MgCd5Zn2 (Amm2) | r2SCAN meta-GGA | density: 7.61 g cm⁻³ | decomposition energy (negative if stable): 96 meV atom⁻¹ | atomization energy per atom: 1.22 eV atom⁻¹ | DOS(EF): 0.28 per eV per atom
Ni3Rb2S4 (Fmmm, orthorhombic) | r2SCAN meta-GGA | static dielectric constant: 8.8
KLu2Te6 (P4mm, tetragonal) | r²SCAN+rVV10 | total solar absorptance of a smooth, flat surface: 44 % | plasmonic FOM (−Re ε/Im ε) at 633 nm: 0.51 | reflectivity at 633 nm: 61 % | visible light transmittance of a film 10 nm thick: 77 % | difference in reflectivity between polarization directions at a wavelength of 633 nm: 51 points
PaPtP (I41md), element: Pt | r2SCAN meta-GGA | mean Pt 4f7/2 core-level shift due to screening: 0.68 eV
Ce2NOSb (P4_2/mmc, tetragonal), temperature: 300 | Boltzmann equation in PET-OMat, on a structure that the potential relaxed and DFT didn't | MLIP-BTE ⟨κ_lat⟩ at 300 K: 5.91 W/(m·K) | largest principal value of the lattice thermal conductivity tensor at 300 K (machine learning interatomic potential, phonon BTE): 8.00 W/(m·K) | min. principal κL (300 K, BTE, MLIP): 1.72 W/(m·K) | lattice thermal conductivity anisotropy ratio κ_max/κ_min at 300 K (BTE, machine-learned potential): 4.65 | directionally averaged lattice thermal conductivity κL of the isotopically pure crystal at 300 K from the phonon BTE with an ML potential: 5.94 W/(m·K) | mean relative phonon linewidth at 300 K (BTE, machine-learning potential): 1.7 %
potassium tetrafluorobromate (I4/mcm, tetragonal) | r2SCAN meta-GGA | ΔEf: -1.74 eV atom⁻¹ [experimental value: formation enthalpy -967.4 kJ/mol (quoted from Shagalov's 2010 dissertation)]
Ag2Ba2Pb (Immm, orthorhombic) | the learned potential PET-MAD, at its own relaxed structure and not DFT's | MLIP-relaxed volume: 32.29 Å3/atom | formation energy ΔEf with structures relaxed and evaluated by a machine-learned interatomic potential: -0.480 eV atom⁻¹ | ΔE_MLIP vs. competing phases (all phases MLIP-relaxed): 19 meV atom⁻¹
CaYSe4 (P4mm) | optB86b-vdW | net spin moment: 0.00 μB/atom
rock-salt SrS (Fm-3m) | r²SCAN with independent particles and HSE06's gap, at long wavelengths | Δn(ω→0) in the IPA: 0.000 | index of refraction n(λ → ∞) at the independent-particle level: 2.06 [experimental value: refractive index 2.107 (B1, at 589 nm)]
TlAuO2 (Cmcm) | r2SCAN meta-GGA | averaged hole mass from the r2SCAN meta-GGA: 1.42 m0 | conduction-band density of states effective mass: 3.80 m0 | minimum directional electron effective mass: 0.91 m0 | electron effective mass in the heaviest direction: 3.95 m0 | energy of the next band above the CBM at the same k-point, relative to the CBM: 0.39 eV | density of states effective mass of holes mdh: 4.00 m0
BiMgO2Br (Cmcm) | HSE06 hybrid DFT | ΔEf: -1.68 eV atom⁻¹
AsGeSe (C2/m, monoclinic) | r²SCAN+D4 | mean atomic volume: 26.7 Å3/atom [experimental value: AsGeSe (Pnna): volume 24.94 Å³/atom (diffraction)]
BiGeLaO5 (Cc, monoclinic) | HSE06 with spin-orbit coupling | single-axis share of the spin texture at the conduction band minimum in HSE06: 64 % | spin splitting at the bottom of the conduction band with the HSE06 hybrid functional: 64 meV | HSE06 band-gap energy (SOC included): 3.22 eV | uniaxial share of the spin texture around the valence band maximum, calculated with HSE06: 57 % | valence-band-edge spin splitting calculated with HSE06: 10 meV | Rashba spin-orbit coupling parameter at the bottom of the conduction band in HSE06: 0.80 eV Å
Au2Cl3Cs5 (P2/m, monoclinic) | HSE06 hybrid DFT | calculated Eg^dir: 2.82 eV
K3Au3P2 (R-3m) | G0W0@r²SCAN, before the exciton | calculated G₀W₀ quasiparticle gap (excitonic effects neglected): 1.91 eV
CsIn2AsS2 (P-4m2) | r²SCAN+rVV10 | net spin moment: 0.00 μB/atom
SrRhGe (P4/nmm) | DFT (PBEsol) | square-wire resistivity ρ (w = 8 nm, T = 300 K): 37.8 uOhm cm
CaO2 (C2/c) | r²SCAN, of the electrons alone, at long wavelengths | refractive index n: 1.786 | refractive index anisotropy (Δn): 0.197 [experimental value: CaO2 (tetragonal, I4/mmm): refractive index 1.895 (at 589 nm)]
tetragonal zircon bismuth vanadate (I4_1/amd, tetragonal) | r²SCAN+D4 | mean atomic volume: 14.2 Å3/atom [experimental value: volume 14.63 Å³/atom (diffraction)]
Ga3Zr2 (Fdd2, orthorhombic) | r2SCAN meta-GGA | current spin polarization (I_maj − I_min)/(I_maj + I_min): 0.0 % | lowest Drude plasma frequency in any crystal direction: 2.58 eV | maximum plasma frequency over all directions: 4.09 eV | ρλ: 19.7 10⁻¹⁶ Ω m² | resistivity–mean free path product along the most favorable axis: 13.7 10⁻¹⁶ Ω m² | product of bulk resistivity and mean free path along the least favourable axis: 27.7 10⁻¹⁶ Ω m²
Ba2CeCs2O5 (C2, monoclinic) | r2SCAN meta-GGA | mean atomic volume: 22.4 Å3/atom
BFSe (Amm2, orthorhombic), gap: HSE06, wavelength: 589, thickness: 500 | PBE with independent particles and HSE06's gap | electronic contribution to the relative permittivity at the independent-particle level: 3.09
Cu2RbS2 (Pnnm, orthorhombic) | r²SCAN, from the optical spectrum | plasma frequency ωp of the free electrons: 3.00 eV
lead titanate (R-3c, rhombohedral) | r²SCAN+rVV10 | mean atomic volume: 12.1 Å3/atom [experimental value: PbTiO3 (P4mm): volume 12.62 Å³/atom (298 K, diffraction)]
potassium metaborate (R-3c, rhombohedral) | r²SCAN+rVV10 | net spin moment: 0.00 μB/atom
O4PtRu (Cmmm, orthorhombic) | r2SCAN meta-GGA | mean atomic volume: 10.7 Å3/atom
La6ThY (Fm-3m, cubic) | r2SCAN meta-GGA | ΔEf: 0.04 eV atom⁻¹
COY2 (R-3m, rhombohedral) | PBEsol, at 300 K with vibrations | finite-temperature volume V at 300 K (DFT-PBEsol, vibrations included): 15.07 Å3/atom
sodium hexafluoroscandate (P2_1/c, monoclinic) | r²SCAN+rVV10 | ΔEf: -3.55 eV atom⁻¹
Ta3AsTe3 (P63/m) | r2SCAN meta-GGA | mean atomic volume: 23.9 Å3/atom
BaLiSb (P6_3/mmc, hexagonal) | r2SCAN meta-GGA | calculated Eg^dir: 1.27 eV
LiNSeZr (Pmmn, orthorhombic) | r²SCAN+rVV10 | net spin moment: 0.00 μB/atom